{"compound": "Na₂(C₃H₆O₄SCl)₂·H₂O", "space_group": "C2/c", "method": "r2SCAN+rVV10", "volume [Å³/atom]": 10.6, "experimental value": "volume 11.29 Å³/atom (293 K, diffraction)"}
{"compound": "CaV₄Se₈", "space_group": "F4̄3m", "method": "r2SCAN meta-GGA", "density [g/cm³]": 4.87, "energy above competing phases [meV/atom]": 137, "cohesive energy [eV/atom]": 4.16}
{"compound": "Sc₃Ge₂S", "space_group": "Immm", "method": "r2SCAN meta-GGA", "density [g/cm³]": 4.35, "energy above competing phases [meV/atom]": 81, "cohesive energy [eV/atom]": 5.05, "states at Fermi level [per eV per atom]": 0.42}
{"compound": "MgS₂O₇", "space_group": "P1̄", "method": "HSE06 hybrid DFT", "calculated least direct gap [eV]": 7.87}
{"compound": "Th₂NiIr", "space_group": "P2₁/m", "method": "DFT (PBEsol)", "resistivity at 300 K of a square wire 8 nm wide [μΩ cm]": 25.2}
{"compound": "ZnGeAsP", "space_group": "I2₁2₁2₁", "method": "r2SCAN meta-GGA", "volume [Å³/atom]": 21.2}
{"compound": "Cd₂ZnS₃", "space_group": "Cc", "method": "r2SCAN's bands fitted to HSE06's (with spin-orbit coupling)", "band gap of the bands used, in HSE06 with spin-orbit coupling [eV]": 2.43}
{"compound": "BaGa₂O(PO₄)₂", "space_group": "C2", "method": "r2SCAN+U", "shear modulus [GPa]": 37, "Young's modulus [GPa]": 95}
{"compound": "InSn₂Br₅", "space_group": "I4/mcm", "method": "r2SCAN+rVV10", "density [g/cm³]": 5.12, "energy above competing phases [meV/atom]": 0, "cohesive energy [eV/atom]": 2.94}
{"compound": "ordered Hf₀.₅Zr₁.₅C", "space_group": "R3̄m", "method": "r2SCAN meta-GGA", "net moment [μB/atom]": 0.00}
{"compound": "LiMoS₂", "space_group": "P1̄", "method": "HSE06 hybrid DFT", "calculated least direct gap [eV]": 1.65}
{"compound": "wurtzite ZnSe", "space_group": "P6₃mc", "method": "HSE06 hybrid DFT", "volume [Å³/atom]": 23.2, "experimental value": "volume 22.39 Å³/atom (diffraction)"}
{"compound": "Sr2AlNbO6", "space_group": "Fm-3m", "method": "HSE06 hybrid DFT", "lattice thermal conductivity in its best direction at 300 K by the Boltzmann equation in HSE06 [W/(m K)]": 8.68}
{"compound": "chalcopyrite AgGaTe₂", "system": "temperature: 900, bands: hse06, doping: 19", "method": "Boltzmann transport with scattering in proportion to the density of states (r2SCAN's bands fitted to HSE06's, with spin-orbit coupling)", "Seebeck coefficient with 10¹⁹ electrons per cm³ at 900 K, with scattering in proportion to the density of states [μV/K]": -103, "Seebeck coefficient with 10¹⁹ holes per cm³ at 900 K, with scattering in proportion to the density of states [μV/K]": 292}
{"compound": "SrMgIn₂", "space_group": "Cmcm", "method": "r2SCAN+rVV10", "net moment [μB/atom]": 0.00}
{"compound": "ordered MoSe₁.₅S₀.₅", "space_group": "P3m1", "method": "r2SCAN+rVV10", "shear modulus [GPa]": 36, "Young's modulus [GPa]": 88}
{"compound": "Fe₂CoPt₄Cu", "space_group": "P4mm", "method": "r2SCAN meta-GGA", "volume [Å³/atom]": 13.7}
{"compound": "YInN₂", "space_group": "Pnma", "method": "HSE06 hybrid DFT", "calculated least direct gap [eV]": 1.89, "density [g/cm³]": 6.10, "energy above competing phases [meV/atom]": 144}
{"compound": "BaPdBi", "space_group": "P6̄m2", "method": "r2SCAN, with independent particles", "film's extinction coefficient k at 365 nm": 1.57, "film's refractive index n at 365 nm": 2.66}
{"compound": "(013)-oriented Rb₃In₂As₂ surface", "space_group": "Immm", "method": "r2SCAN+rVV10", "surface energy [J/m2]": 0.37}
{"compound": "Co₈Ge", "space_group": "I4/mmm", "method": "r2SCAN meta-GGA", "shear modulus [GPa]": 85, "Young's modulus [GPa]": 223}
{"compound": "SbO(AsO₄)", "space_group": "P2₁2₁2₁", "method": "HSE06 hybrid DFT", "net moment [μB/atom]": 0.00}
{"compound": "Cu₃PTe₄", "space_group": "Pmn2₁", "method": "r2SCAN+rVV10", "bulk modulus [GPa]": 62}
{"compound": "Sc₂Zn", "space_group": "Pnma", "method": "r2SCAN meta-GGA", "volume [Å³/atom]": 20.4}